DFT-HSE06 gives C<sub>6</sub>H<sub>5</sub>NO<sub>5</sub>S [P-1, #2] a calculated direct band gap of 4.81 eV and a calculated fundamental gap including spin–orbit effects of 4.77 eV. DFT-HSE06 predicts that C<sub>5</sub>H<sub>4</sub>OS<sub>3</sub> [P2<sub>1</sub>/c, #14] has a calculated direct band gap of 3.64 eV and a calculated fundamental gap including spin–orbit effects of 3.57 eV. DFT-HSE06 gives CsBiGeTe<sub>3</sub> [P2<sub>1</sub>/m, #11] a calculated direct band gap of 1.40 eV, a calculated fundamental gap including spin–orbit effects of 0.78 eV and a calculated minimum direct band gap with spin-orbit coupling of 1.01 eV. DFT-r2SCAN predicts that K<sub>2</sub>HfH<sub>6</sub> [P-62m, #189] has a calculated direct band gap of 4.55 eV and a calculated fundamental gap including spin–orbit effects of 4.14 eV. Experimentally, NaSnP (P63mc) has a band gap of 0.95 eV (powder, diffuse reflectance). DFT-HSE06 predicts that NaSnP [P6<sub>3</sub>mc, #186] has a calculated direct band gap of 1.80 eV, a calculated fundamental gap including spin–orbit effects of 1.04 eV and a calculated minimum direct band gap with spin-orbit coupling of 1.79 eV. DFT-HSE06 predicts that Cs<sub>3</sub>PCl<sub>7</sub> [P4/mbm, #127] has a calculated direct band gap of 1.04 eV. DFT-HSE06 gives TlAg<sub>5</sub>F<sub>6</sub> [C2/m, #12] a calculated direct band gap of 2.93 eV, a calculated fundamental gap including spin–orbit effects of 2.46 eV and a calculated minimum direct band gap with spin-orbit coupling of 2.85 eV. DFT-HSE06 gives RaPH [R3m, #160] a calculated direct band gap of 1.98 eV, a calculated fundamental gap including spin–orbit effects of 1.61 eV and a calculated minimum direct band gap with spin-orbit coupling of 1.78 eV. DFT-HSE06 gives alpha-beryllium dibromide a calculated direct band gap of 6.66 eV and a calculated fundamental gap including spin–orbit effects of 6.53 eV. DFT-HSE06 gives TiVO<sub>4</sub> [C2/m, #12] a calculated direct band gap of 2.78 eV. DFT-HSE06 gives Ag2SeBr8 [P-1] a calculated direct band gap of 1.85 eV and a calculated fundamental gap including spin–orbit effects of 1.66 eV. DFT-HSE06 gives K<sub>3</sub>Ba<sub>2</sub>PaS<sub>6</sub> [C2/m, #12] a calculated direct band gap of 3.34 eV, a calculated fundamental gap including spin–orbit effects of 3.25 eV and a calculated minimum direct band gap with spin-orbit coupling of 3.25 eV. DFT-HSE06 gives LaCeBr5 [P21/m] a calculated direct band gap of 1.32 eV. DFT-HSE06 predicts that La2ZnMnO6 [C2/m] has a calculated direct band gap of 3.59 eV. r2SCAN+rVV10 predicts that C<sub>16</sub>H<sub>20</sub>NiO<sub>10</sub> [P-1, #2] has a calculated direct band gap of 3.05 eV. DFT-HSE06 gives Ra2LaMoO6 [C2/m] a calculated direct band gap of 1.29 eV. DFT-r2SCAN predicts that Sm2SiO4Se [Pbcm] (remark: 4f levels left out) has a calculated direct band gap of 3.16 eV. DFT-r2SCAN gives Sr<sub>3</sub>Cu<sub>2</sub>Cd<sub>2</sub>As<sub>4</sub> [P-3m1, #164] a calculated direct band gap of 0.50 eV. DFT-HSE06 gives CuGa3As2Te2 [P-4m2] a calculated direct band gap of 0.93 eV, a calculated fundamental gap including spin–orbit effects of 0.76 eV and a calculated minimum direct band gap with spin-orbit coupling of 0.76 eV. DFT-r2SCAN predicts that KTl3Cr2O8 [P-3m1] has a calculated direct band gap of 2.69 eV and a calculated fundamental gap including spin–orbit effects of 2.45 eV. DFT-HSE06 gives Rb<sub>3</sub>Ho<sub>3</sub>PaS<sub>8</sub> [R-3m, #166] (remark: 4f levels left out) a calculated direct band gap of 1.85 eV. DFT-HSE06 gives C9H7N7 [Pc] a calculated direct band gap of 4.40 eV and a calculated fundamental gap including spin–orbit effects of 4.29 eV. DFT-HSE06 gives Tl2PuSbSe4 [P2/m] a calculated direct band gap of 1.10 eV. DFT-HSE06 gives orthorhombic perovskite caesium calcium iodide a calculated direct band gap of 5.14 eV, a calculated fundamental gap including spin–orbit effects of 4.81 eV and a calculated minimum direct band gap with spin-orbit coupling of 4.81 eV.